First-principles data

HfV4O6 (Pnma) by r²SCAN+U -> computed smallest direct band-gap energy E_g,dir 2.53 eV
cubic RhLiS2 (No. 227) by r²SCANh -> computed band gap 2.01 eV
FeB-type PtY by r2SCAN meta-GGA -> ρ 10.69 g cm⁻³, energy relative to competing phases -95 meV/atom, E_coh 6.25 eV atom⁻¹, density of states at the Fermi level 0.57 per eV per atom
Sc7Pd3H8 (P63mc) by r2SCAN meta-GGA -> average volume per atom 12.5 A^3/atom
cubic In5CuS8 (No. 216) by the RPA on formation and cohesion (on r²SCAN's orbitals) -> E_coh (RPA) 3.41 eV atom⁻¹, E_f (RPA) -0.73 eV atom⁻¹
rhombohedral Cu6Y5LuGe6 (No. 146), spin polarization neglected by r²SCAN+rVV10 -> enthalpy of formation -0.77 eV atom⁻¹
cubic Mg2Ca2OF6 (No. 227) by r2SCAN meta-GGA -> shear elastic modulus 55 GPa, Young's modulus (Y) 138 GPa
trigonal PbGe2O6 (No. 162) by r2SCAN meta-GGA -> energy relative to competing phases 5 meV/atom
tetragonal Be2LiBO4 (No. 82) by r2SCAN meta-GGA -> magnetization M 0.00 μB/atom
rhombohedral AlGa2ZnMgAs3S2 (No. 160) by HSE06 hybrid DFT -> average volume per atom 22.4 A^3/atom
Au2Sn2O3 (P-1) by r²SCAN+rVV10 -> ρ 10.93 g cm⁻³, energy relative to competing phases 52 meV/atom, E_coh 4.52 eV atom⁻¹, density of states at the Fermi level 0.14 per eV per atom
orthorhombic Bi2Al4O10 (No. 55) by r²SCAN+rVV10 -> ρ 6.33 g cm⁻³, energy relative to competing phases 67 meV/atom, E_coh 5.52 eV atom⁻¹
trigonal B2O3 (diboron trioxide) (No. 152), spin polarization neglected by r²SCAN+rVV10 -> average volume per atom 13.5 A^3/atom; vs measured: B2O3 (P31): volume 9.05 Å³/atom (diffraction)
cubic FeMoGe (No. 216) by r²SCAN+rVV10 -> ρ 8.64 g cm⁻³, energy relative to competing phases 81 meV/atom, E_coh 5.05 eV atom⁻¹
monoclinic GaInMn3As4 (No. 6) by r²SCAN+rVV10 (remark: the magnetic order is undecided) -> magnetization M 1.22 μB/atom
triclinic SbBrCl3 (No. 1) by optB86b-vdW -> magnetization M 0.00 μB/atom
monoclinic W3Mn11N14 (No. 5) by r2SCAN meta-GGA -> enthalpy of formation -0.59 eV atom⁻¹
monoclinic TaSb2 (tantalum diantimonide) (No. 12) by r2SCAN meta-GGA -> magnetization M 0.00 μB/atom
triclinic IrBaO4 (No. 1) by r2SCAN meta-GGA -> largest local moment 0.93 μB, magnetic polarization J 0.00 T
WRe2Os2C (P-6m2) by r2SCAN meta-GGA -> enthalpy of formation 0.00 eV atom⁻¹
monoclinic AlClF4 (No. 14) by G0W0 from r²SCAN -> minimum direct G0W0 band gap (r2SCAN starting point) 7.71 eV, E_g,dir − E_g (G0W0 on r2SCAN) 0.00 eV
orthorhombic YPON2 (No. 62) by r2SCAN meta-GGA -> computed smallest direct band-gap energy E_g,dir 1.53 eV
Cr3S4 (I41/amd) by r2SCAN meta-GGA -> enthalpy of formation -1.00 eV atom⁻¹; vs measured: Cr3S4 (brezinaite, C2/m): formation enthalpy -599.2 kJ/mol, or -0.8872 eV/atom (298.15 K)
tetragonal TcFeLaSrO6 (No. 123) by r²SCAN+U -> compression modulus 183 GPa